DFT results

Compound, Space group, System, Functional, Remark, Result, observed
ScTlGeCl6, P312, -, GGA-PBEsol, -, K0 19 GPa, -
WCu6Sn, P4/mmm, -, r²SCAN, -, formation energy per atom 0.27 eV per atom, -
Rb2TeBrCl5, Cm, -, GGA-PBEsol, -, cell volume per atom 30.7 Å3/atom, -
CsBeBrCl2, Cc, uniaxially strained by -2.4% along [100], PET-OMat-S (machine-learned potential), doubtful: it relaxed to a cell whose proportions differ from the given one's by over 8%, strain-induced change in total energy 0.868 meV per atom; axial stress under uniaxial loading (tensile positive) -0.351 GPa, -
zinc-blende InBi, -, -, r²SCAN, -, calculated density 6.968 g/cm^3; nearest-neighbor distance averaged over all atoms 2.926 Å; lattice parameter a 6.758 Å; shortest distance between bismuth and a neighbouring atom 2.926 Å, -
Ni7Al, I4/mmm, -0.75% biaxial strain parallel to (100), GGA-PBEsol, -, lowest Γ-point phonon frequency excluding acoustic modes (imaginary reported as negative) 155.9 cm^-1, -
zinc-blende HgSe, -, -, BEEF-vdW, -, cell volume per atom 31.9 Å3/atom, volume = 27.98 Å³/atom (diffraction)
Sr6ZrSe8, Fm-3m, -, PET-OMAD-S (machine-learned potential), -, formation energy per atom -1.92 eV per atom, -
Zr3AgZn2, P4/mmm, +0.8% biaxial strain parallel to (001), r²SCAN, -, lowest Γ-point phonon frequency excluding acoustic modes (imaginary reported as negative) 81.66 cm^-1, -
SrCaC2O6, R-3, -, r²SCAN, -, theoretical E_gap 5.66 eV, -
Pb2Sn2HgS5, Cm, -, GGA-PBEsol, -, G_VRH 25.27 GPa; VRH-averaged elastic modulus E 63.97 GPa; ν_VRH 0.266; longitudinal sound velocity vl (polycrystalline) 3.400 km s⁻¹; transverse wave speed cT in a polycrystalline solid 1.920 km s⁻¹, -
Cs4BeSb2, R-3m, on the lattice of Cs4BeAs2, HSE, -, theoretical E_gap 2.03 eV, -
Y2Sc2Si2N, I4/mmm, -, GGA-PBEsol, -, elastic constant C33 198.2 GPa; elastic constant C44 48.49 GPa; ν_VRH 0.229; longitudinal sound velocity vl (polycrystalline) 6.820 km s⁻¹; transverse wave speed cT in a polycrystalline solid 4.042 km s⁻¹; Debye temperature from elastic constants 498.0 K, -
CaSb2SnO6, R3, -, MACE-MPA-0 (machine-learned potential), -, elastic constant C44 10.71 GPa; ν_VRH 0.304; longitudinal sound velocity vl (polycrystalline) 3.704 km s⁻¹; transverse wave speed cT in a polycrystalline solid 1.966 km s⁻¹; Debye temperature from elastic constants 255.0 K, -
Pb5S4Se, R-3m, -, HISS+SOC, doubtful, average electron effective mass 0.08 mₑ, -
Al6N2P3As, P3m1, -, r²SCAN, -, cell volume per atom 17.3 Å3/atom, -
HfTaGaC, P-3m1, -, SCAN, -, DOS within ~0.2 eV of EF 0.277 states/eV per atom, -
ScNiCoIn, F-43m, in the unit cell of ScIrCoIn, PBEsol+DMFT, -, largest screened d-shell local moment in the paramagnetic phase 0.750 Bohr magnetons; largest instantaneous d-shell magnetic moment 1.541 Bohr magnetons; mass enhancement m*/m 2.191, -
BaSrMgMoO6, F-43m, at 5 GPa, r²SCAN+SOC, -, theoretical Eg^dir 2.568 eV, -
BaSr3Sn4O12, P4/mmm, -, GGA-PBEsol, -, formation energy per atom -2.28 eV per atom, -
CdAl4As4Te, R3m, -, HSE, -, theoretical E_gap 1.44 eV, -
kesterite Cu2ZnGeTe4, -, "under uniaxial strain of +2% in the [100] direction, other dimensions fixed", SevenNet-l3i5 (machine-learned potential), -, lowest Γ-point phonon frequency excluding acoustic modes (imaginary reported as negative) 52.05 cm^-1, -
1T-SnSe2, P-3m1, -, rVV10, -, lattice parameter a 3.935 Å; cell parameter along the c axis 6.039 Å; calculated density 5.673 g/cm^3; nearest-neighbor distance averaged over all atoms 2.785 Å; average nearest-neighbor distance around Se (CN = 3) 2.785 Å, "a = 3.807, c = 6.128 Å (diffraction), density = 6.01 g/cm³ (trigonal)"
InGa2Al2N5, R3m, -, GGA-PBEsol, -, average electron effective mass 0.18 mₑ, -